Calculations on ZnRhIrSi in F-43m, no. 216 with DFT (PBEsol) yield a bulk modulus K of 252 GPa.
Calculations on Ta3Cu2 in I4/mmm with PET-OMat-S (machine-learned potential) yield a bulk modulus K of 174 GPa.
Calculations on SnCdCu2S2Se2 in C2, no. 5 with DFT (PBEsol) yield a bulk modulus K of 68 GPa.
Calculations on AlNb4C2P in P-6m2, no. 187 with DFT (PBEsol) yield a bulk modulus K of 203 GPa.
With SevenNet-l3i5 (machine-learned potential), we obtain for GaHg2AgSe4 in I-42m, no. 121 a bulk modulus K of 45 GPa.
Calculations on Hg2NiRh in P4/mmm, no. 123 with HSE06 hybrid DFT yield a bulk modulus K of 148 GPa.
With BEEF-vdW, we obtain for CaAuAs in P63mc a bulk modulus K of 53 GPa.
Calculations on MoZnCdMgO6 in R3, no. 146 with DFT (PBEsol) yield a bulk modulus K of 134 GPa.
Calculations on NiAl (nickel monoaluminide) in Pmmn, no. 59 with DFT (PBEsol) yield a bulk modulus K of 166 GPa. Experimentally, NiAl (Pm-3m) has a bulk modulus of 158 GPa.
With MACE-MPA-0 (machine-learned potential), we obtain for TiTaN in P31m, no. 157 a bulk modulus K of 247 GPa.
With SevenNet-l3i5 (machine-learned potential), we obtain for BeLiVO4 in I-4 a bulk modulus K of 52 GPa.
With PET-OMAD-S (machine-learned potential), we obtain for AlScBeSe4 in I-4, no. 82 a bulk modulus K of 39 GPa.